{"formula": "CsH2AsO4", "sg": "P21", "xc": "DFT-PBE", "θD from the mean sound velocity [K]": 190.8}
{"formula": "LiBiV4O12", "sg": "#2", "case": "under 2.5 GPa", "xc": "DFT-PBEsol", "hole effective mass mh* harmonically averaged over directions [m_0]": 0.911}
{"formula": "HfSnO4", "sg": "#65", "case": "under 7.5 GPa", "xc": "DFT-PBEsol", "remark": "without LO-TO splitting", "maximum zone-center phonon frequency (no LO-TO splitting) [cm^-1]": 803}
{"formula": "lime (CaO)", "case": "+1% (001) biaxial strain", "xc": "PBEsol+D4", "cell volume per atom [Å^3/atom]": 13.6, "measured": "unstrained CaO (Fm-3m): volume = 13.95 Å³/atom (298 K, diffraction)"}
{"formula": "Na2TaNbO6", "sg": "#123", "xc": "MACE-MPA-0 (machine-learned potential)", "remark": "without LO-TO splitting", "maximum zone-center phonon frequency (no LO-TO splitting) [cm^-1]": 883}
{"formula": "YScIn2Al2N6", "sg": "P3m1", "case": "-0.5% uniaxial strain along [0001]", "xc": "DFT-PBEsol", "hole effective mass mh* harmonically averaged over directions [m_0]": 0.685, "energy difference ΔE with respect to the unstrained lattice [meV atom⁻¹]": 0.351, "σ (uniaxial, tension positive) [GPa]": -1.841}
{"formula": "WSSe", "case": "ultrathin sheet, under an in-plane biaxial strain of -1.6%", "xc": "DFT-PBEsol", "energy difference ΔE with respect to the unstrained lattice [meV atom⁻¹]": 8.519, "mean normal membrane stress (tension positive) [N/m]": -2.884}
{"formula": "Li2CdSnGa2", "sg": "#160", "xc": "MACE-MPA-0 (machine-learned potential)", "enthalpy of formation [eV atom⁻¹]": -0.18}
{"formula": "K2AgF4", "sg": "#139", "case": "-1.5% (110) biaxial strain", "xc": "PET-MAD-S 1.6 (machine-learned potential)", "energy difference ΔE with respect to the unstrained lattice [meV atom⁻¹]": 1.348, "direction-averaged in-plane stress σip (positive for tension) [GPa]": -0.853}
{"formula": "CuAu-ordered Ga2PAs", "sg": "P-4m2", "xc": "RPBE", "remark": "without LO-TO splitting", "maximum zone-center phonon frequency (no LO-TO splitting) [cm^-1]": 330}
{"formula": "InAlPSb", "sg": "P3m1", "case": "on the lattice of InAlAsSb", "xc": "DFT-PBEsol", "bulk modulus B0 [GPa]": 46}
{"formula": "orthorhombic tridymite (SiO2)", "sg": "C2221", "case": "-1.2% biaxial strain in the (001) plane", "xc": "PET-MAD-S 1.6 (machine-learned potential)", "cell volume per atom [Å^3/atom]": 14.5, "measured": "unstrained SiO2 (C2221): volume = 15.08 Å³/atom (diffraction)"}